Calculated properties

When L10 PtFe [P4/mmm, #123] is calculated with GGA-PBEsol, the energy of formation is -0.21 eV per atom. Experimentally, PtFe (P4/mmm) has a formation enthalpy of -45.9 kJ/mol (give or take 0.02). When CuAg2Co3 [C2/m, #12] is calculated with PBEsol+DMFT, the largest lasting moment of a d shell in the paramagnet is 1.205 μB, the largest instantaneous moment of a d shell is 1.731 μB and the mass enhancement of the quasiparticles is 3.502. When Al8As7Sb [R3, #146] is calculated with MACE-MPA-0+D3(BJ) (machine-learned potential), the energy of formation is -0.26 eV per atom. We ran PET-OMAD-S (machine-learned potential) on Rh6NbTa [P4/mmm, #123] and found that its energy of formation is -0.59 eV per atom. We ran GGA-PBEsol on SnCdPb2Se4 [R-3m, #166] and found that its bulk modulus is 58 GPa. We ran rVV10 on PtTaS3Se [P3m1, #156] and found that its volume is 20.6 Å³ per atom. When Cd2HfZrN4 [P2/m] (on the lattice of Mg2HfZrN4) is calculated with HISS+SOC, the elastic Debye temperature is 543.3 K. When AlLiO2 [Aem2, #39] is calculated with vdW-DF-C09, the computed band gap is 3.52 eV. We ran GGA-PBEsol on Ga3Ag2Ca [P6/mmm, #191] and found that its density of states within about 0.2 eV of the Fermi level is 0.275 states/eV per atom. When In4Sb [P-3m1, #164] is calculated with TM, the volume is 25.4 Å³ per atom. We ran r²SCAN on Pd2Co3Ge3 [P3m1, #156] (same cell size and shape as Co3Pd2Ni3) and found that its net moment is 0.50 μB per atom. When Fe4WTi5 [P4/mmm, #123] (pressure: 4 GPa) is calculated with r²SCAN, the density of states within about 0.2 eV of the Fermi level is 0.391 states/eV per atom, the shear modulus (Hill average) is 96.46 GPa, the Young's modulus (Hill average) is 252.4 GPa, the elastic constant C11 is 377.1 GPa, the elastic constant C12 is 147.0 GPa and the elastic constant C13 is 144.4 GPa. When Pt3TeS3Se2 [P3m1] (-3% biaxial strain in the (0001) plane) is calculated with M06-SX (remark: doubtful), the computed smallest direct gap is 1.560 eV. We ran RPA@r2SCAN on SrMg2O3 [Immm] and found that its energy of formation is -2.99 eV per atom. When Ti3GeO [Pm-3m] is calculated with r2SCAN+rVV10, the net moment is 0.59 μB per atom. We ran HSE on AuAgK2Rb2P2 [Pm, #6] and found that its energy of formation is -0.42 eV per atom. We ran GW (G0W0@r2SCAN) on cinnabar (HgS) [P3_221, #154] (+4.5% [1-100]/[11-20] shear strain) and found that its computed smallest direct gap is 2.795 eV. When unstrained HgS (hexagonal, P3121) is measured, the band gap is 2.0 eV (300 K). We ran GGA-PBEsol on CrCa2P3 [P-1, #2] and found that its density is 3.252 g/cm³, its mean distance to the nearest neighbour is 2.411 Å, its lattice constant a is 5.814 Å, its lattice constant b is 5.964 Å, its lattice constant c is 7.474 Å and its mean distance from the P site to its first shell of neighbours is 2.204 Å. When CdGeTeO6 [P312, #149] is calculated with r²SCAN, the elastic constant C13 is 75.90 GPa, the elastic constant C33 is 152.6 GPa, the elastic constant C44 is 43.21 GPa, the Poisson's ratio (Hill average) is 0.307, the longitudinal speed of sound in a polycrystal is 5.931 km/s and the transverse speed of sound in a polycrystal is 3.127 km/s. We ran r²SCAN on Sc4CdCu2Zn [R-3m] (+0.75% biaxial strain in the (0001) plane) and found that its density of states within about 0.2 eV of the Fermi level is 0.718 states/eV per atom, its energy relative to the unstrained cell is 1.198 meV/atom and its mean in-plane stress, positive in tension is 1.336 GPa. When ZnLiPtPd [I4/mmm, #139] is calculated with PET-OMAD-S (machine-learned potential), the lowest optical phonon at the zone centre (negative if imaginary) is 87.79 cm⁻¹. When Mg3Y3Hg3TlIn2 [Imm2] (+1.5% shear strain between [010] and [001]) is calculated with GGA-PBEsol, the density of states within about 0.4 eV of the Fermi level is 0.328 states/eV per atom, the energy relative to the unstrained cell is 0.413 meV/atom and the shear stress is 0.395 GPa. When AlRhSr2 [R3m, #160] is calculated with GGA-PBEsol, the energy of formation is -0.40 eV per atom. When ZnCd2PbSe4 [Cm, #8] is calculated with GGA-PBEsol, the hole mass (harmonic mean over directions) is 0.636 m_e and the energy relative to the Pm order with 62% unlike pairs is -6.788 meV/atom. We ran HSE on stannite ZnCu2GeSe4 (+1.5% biaxial strain parallel to (110)) and found that its volume is 22.5 Å³ per atom. In the lab, unstrained ZnCu2GeSe4 (I-42m) shows a volume of 21.73 Å³/atom (diffraction). We ran GGA-PBEsol on NiFe2Se4 [C2/m] and found that its net moment is 0.18 μB per atom. When Mn2BeMgTe4 [Cm, #8] is calculated with r2SCAN50, the net moment is 0.00 μB per atom. We ran HSE12s on Co3Si [Pm-3m, #221] (FM ordering) and found that its net moment is 1.23 μB per atom. We ran r2SCAN+D3(BJ) on β-TeO2 [Pbca, #61] (pressure: 6 GPa) and found that its volume is 13.5 Å³ per atom. Experiment gives TeO2 (Pbca) at ambient pressure a volume of 15.36 Å³/atom (diffraction). We ran HSE06+D3 on Sb4S3Se2Te [P3m1] and found that its volume is 26.9 Å³ per atom. We ran r²SCAN on FeLa2LiO6 [R-3, #148] (ε_[0001] = -0.75%, uniaxial) (remark: not the ground state) and found that its computed band gap is 1.19 eV. We ran LDA on Sn8TeSe7 [Cm, #8] and found that its mean electron mass is 0.21 electron masses.